L12 Mn3Ge (Pm-3m): theory against experiment

### Lattice constant a
| source | value | notes |
|---|---|---|
| r2SCAN meta-GGA | 3.783 Å | calculated |
| lab | 3.802 Å | powder, X-ray Rietveld refinement |